r²SCAN run on LiOsIr2 [Imm2] finished: calculated density = 17.71 g/cc, energy above the convex hull of competing phases = 143 meV atom⁻¹, cohesive energy per atom = 6.01 eV/atom, DOS(EF) = 0.48 per eV per atom
r²SCAN run on Zr6NiBi2 [P-62m], temperature: 300 finished: four-phonon contribution to the total scattering rate of heat-carrying phonons at room temperature (BTE, r2SCAN) = 3.0 %, MFP below which phonons contribute 50% of κ_lat at room temperature (r²SCAN, BTE) = 57.0 nm
r²SCAN run on Zr2AlN MAX phase finished: atomic volume = 16.4 Å^3/atom
r²SCAN run on Cs2SiH6 [Fm-3m] finished: shear modulus μ = 9 GPa, elastic modulus = 22 GPa
PBEsol+DMFT at 600 K with a fixed double counting run on HfCoSi [Pnma] finished: magnetic-ion contribution to the states at the poorer edge of the DMFT gap (0 if there is no gap or a wide band sets it) = 0.00 %
HSE06 run on LiSbS2 [C2/c] finished: calculated minimum direct band gap = 1.00 eV, calculated Eg (with SOC) = 0.89 eV
r2SCAN+rVV10 run on In2GaS [R-3m] finished: calculated density = 6.18 g/cc, cohesive energy per atom = 3.12 eV/atom, DOS(EF) = 0.322 per eV per atom
the RPA on the volume (on r2SCAN's orbitals) run on Hf3BN2 [Immm] finished: volume in the random-phase approximation = 12.22 Å^3/atom
r²SCAN run on LiPtH3 [Cmcm] finished: E_form = -0.30 eV/atom
HSE06 run on Cu2Ga2Te3S [C2] finished: calculated minimum direct band gap = 1.48 eV
r²SCAN run on SrCaF4 [I41/amd] finished: bulk modulus B = 81 GPa
r²SCAN run on Rb2Mg3H8 [R-3m] finished: first-step weight loss due to H2 release = 0.80 %
HSE06 run on Mg2Sn2AsP3 [C2] finished: calculated minimum direct band gap = 1.92 eV
r²SCAN run on Gd2S3-type Sc2O3 finished: shear modulus μ = 82 GPa, elastic modulus = 213 GPa [expt.: Sc2O3 (Ia-3): Young's modulus = 241.24 GPa (ceramic, transparent, low porosity); Sc2O3 (cubic, Ia-3): shear modulus = 90 GPa (293 K)]
vdW-DF-cx run on Cu2Te3 [C2/m] finished: E_form = 0.00 eV/atom
r2SCAN+rVV10 run on AgCuI2(114) surface [I-42d] (remark: perhaps lowered by a distortion) finished: surface formation energy = 0.25 J/m²
r2SCAN+U run on ZnCoFe4O8 [R3m] finished: E_form = -1.64 eV/atom
rev-vdW-DF2 run on Rb2Rh3Te6 [C2/m] finished: net spin moment = 0.00 μ_B/atom
the RPA on the rivals' mixture (on r2SCAN's orbitals) run on SnGeO4 [Cmmm] finished: E_RPA(compound) − E_RPA(competing phases) = 56 meV atom⁻¹
r²SCAN run on Rh2Ge3(11-20) surface [R-3c] finished: E_vac − EF = 4.49 eV
vdW-DF-cx run on BiIn3Te2 [I4/mmm] finished: E_form = -0.18 eV/atom
GGA-PBEsol run on YFe2Si2 [I4/mmm], (001) surface, no spin finished: E_vac − EF = 2.33 eV
r²SCAN run on ScIn3S6 [R3] finished: net spin moment = 0.00 μ_B/atom
r²SCAN run on Zr2Al3(100) surface [Fdd2] finished: E_vac − EF = 3.85 eV
r²SCAN run on Fe3In3Sn4(111) surface [Im-3m] finished: E_vac − EF = 4.17 eV
r²SCAN run on Mn2Ti3Sn(PO4)6(2-1-16) surface [R3] (remark: may be polar) finished: surface formation energy = 0.69 J/m²
r²SCAN run on ErPtSi [Pnma] finished: calculated density = 11.92 g/cc, energy above the convex hull of competing phases = 8 meV atom⁻¹, DOS(EF) = 0.39 per eV per atom
r²SCAN run on antifluorite Li2Te [Fm-3m] finished: atomic volume = 23.0 Å^3/atom [expt.: volume = 22.93 Å³/atom (diffraction)]
AFQMC on the volume (with the RPA's size correction) run on Sr4PI5 [C2/m] finished: AFQMC bulk modulus = 18.8 GPa, V_AFQMC = 40.02 Å^3/atom, ΔV/V (AFQMC − DFT) = -4.0 %
r²SCAN run on V3B2(110) surface [P4/mbm] finished: surface formation energy = 4.08 J/m²
r²SCAN run on Ti3ON3 [Cmcm] finished: bulk modulus B = 259 GPa
r2SCAN+rVV10 run on MgBeSi2P4 [I-4] finished: bulk modulus B = 90 GPa